## La5Sb3Br in P63/mcm, neutral Sb vacancy, 36-atom cell
DFT-PBEsol results
near-Fermi-level density of states (DOS, window half-width ≈ 0.4 eV): 0.851 states/eV per atom

## Sr₂PtNi₃Sb₄ in #115, neutral antimony vacancy defect (Vac_Sb) (site 2 of 3), 30-atom cell
DFT (r2SCAN) results
near-Fermi-level density of states (DOS, window half-width ≈ 0.4 eV): 0.568 states/eV per atom

## Ba2TiFeO6 in Fm-3m
DFT (r2SCAN) results
near-Fermi-level density of states (DOS, window half-width ≈ 0.4 eV): 0.171 states/eV per atom
spin polarization near the Fermi level: 85.92 %
maximum atom-resolved spin moment: 3.467 μB

## RuCo₂Ni in #160, (112̄0) surface plane, 3.8 Å film
PET-OMat-S (machine-learned potential) results
surface energy: 2.47 J/m²

## Nb₂SnO₆ in #12
DFT-PBEsol results
remark: doubtful: two programs disagree under PBEsol
calculated band-gap energy: 1.67 eV
measured: Nb2SnO6 (C2/c): band gap 2.4 eV

## 4H-SiC in #186, (101̄0) surface plane, 5.3 Å film, hydrogen-capped
DFT-PBEsol results
E_vac − E_CBM: 2.05 eV

## ZrMnZn2Cu2 in Imm2
DFT (r2SCAN) results
formation energy per atom: -0.21 eV atom⁻¹

## KAlSiO4 in I-4, neutral Si interstitial, 28-atom cell
SOGGA11-X results
remark: doubtful
calculated largest eigenvalue gap in the neighborhood of the Fermi level: 3.874 eV

## CaPd₄P₂ in #136, (001) surface plane, 5.5 Å film
DFT (r2SCAN) results
remark: doubtful
near-Fermi-level density of states (DOS, window half-width ≈ 0.2 eV): 0.740 states/eV per atom

## SrCa₂Mg₂Ga₂ in #166, (112̄0) surface plane, 4.8 Å film
hybrid DFT (HSE06) results
calculated band-gap energy: 0.00 eV

## Zr₂AuAl₂ in #12
optB88-vdW results
remark: doubtful: it includes the strain energy of another functional's geometry
formation energy per atom: -0.57 eV atom⁻¹

## CdGeAsP in P1
DFT-PBEsol results
atomic volume: 24.1 Å^3/atom

## Pt₅Pd₃ in #123
HSEsol results
near-Fermi-level density of states (DOS, window half-width ≈ 0.2 eV): 1.275 states/eV per atom

## LaVN₂ in #152, (101̄0) surface plane, 16.0 Å film
hybrid DFT (HSE06) results
near-Fermi-level density of states (DOS, window half-width ≈ 0.2 eV): 0.249 states/eV per atom
spin polarization near the Fermi level: 19.77 %
maximum atom-resolved spin moment: 1.224 μB

## Zr₄CN₃ in #123
DFT-PBEsol results
formation energy per atom: -1.71 eV atom⁻¹

## WTi₅C₄Si₂ in #156, germanium incorporated on the silicon sublattice (Ge_Si) (next to 6 Ti), 1 in 8
hybrid DFT (HSE06) results
near-Fermi-level density of states (DOS, window half-width ≈ 0.4 eV): 0.230 states/eV per atom

## CaY₂Te₃ in #164, (112̄0) surface plane, 6.5 Å film
DFT (r2SCAN) results
near-Fermi-level density of states (DOS, window half-width ≈ 0.2 eV): 0.420 states/eV per atom

## LaIrO₅ in #15, nitrogen incorporated on the oxygen sublattice (N_O) (site 1 of 3), 5% N
DFT (r2SCAN) results
a: 9.241 angstrom
b: 6.656 angstrom
cell length c: 7.584 angstrom
average bond length at the dopant site (2 nearest neighbors): 1.785 angstrom
relative change in volume per atom: 0.111 %

## ScGa₃N₄ in #215
hybrid DFT (HSE06) results
atomic volume: 12.1 Å^3/atom

## Cu₂InAlSe₄ in #121, (100) surface plane, 5.7 Å film
DFT (r2SCAN) results
ionization potential (IP): 5.12 eV

## Hf₃Pd₄Bi₂Sb₂ in #42, neutral native hafnium interstitial (Hfᵢ), 33-atom cell
DFT (r2SCAN) results
displacement d_max of the most displaced host atom: 0.170 angstrom

## Ca₈As₅S in #82, neutral arsenic vacancy defect (Vac_As) (site 2 of 2), 28-atom cell
DFT (r2SCAN) results
near-Fermi-level density of states (DOS, window half-width ≈ 0.4 eV): 0.101 states/eV per atom

## B₅P₂AsBi₂ in #1
PBEsol+D3(BJ) results
electron effective mass m*: 0.26 m_e

## HfTiInAl in #139
hybrid DFT (HSE06) results
bulk elastic modulus: 110 GPa

## CsZn4P3 in P4/mmm, Cd substituting for Zn, 1 in 16
evGW0@r²SCAN results
calculated largest eigenvalue gap in the neighborhood of the Fermi level: 0.965 eV
calculated HOMO-LUMO gap: 0.965 eV

## La₃CuO₆, (110)-cut slab, about 10 Å thick (on the ordered crystal's own axes), with S for the outermost O
WC results
ionization potential (IP): 5.65 eV

## Hf2AlN MAX phase in P63/mmc
HSEsol results
near-Fermi-level density of states (DOS, window half-width ≈ 0.2 eV): 0.289 states/eV per atom

## Ba2TiRuO6 in I4/mmm
BLYP results
near-Fermi-level density of states (DOS, window half-width ≈ 0.4 eV): 0.301 states/eV per atom
spin polarization near the Fermi level: -50.70 %
maximum atom-resolved spin moment: 1.295 μB

## Si in #11, neutral helium at an interstitial site (Heᵢ), 36-atom cell, from the pure elements
DFT-PBEsol results
ΔEf: 0.22 eV

## Mn4CuS8 in F-43m
PET-OMat-S (machine-learned potential) results
remark: not the ground state
lowest Γ-point phonon frequency excluding acoustic modes (imaginary reported as negative): 128.4 cm-1

## BaAg₂Ge₂, (100)-cut slab, about 9 Å thick, with Au for the outermost Ag
DFT (LDA) results
calculated band-gap energy: 0.00 eV

## Pb₂SeTe in #31
hybrid DFT (HSE06) results
a: 4.483 angstrom
b: 12.69 angstrom
cell length c: 4.561 angstrom
mass per unit volume: 7.947 g cm⁻³
mean NN distance: 3.052 angstrom
separation of the closest pair of atoms: 2.984 angstrom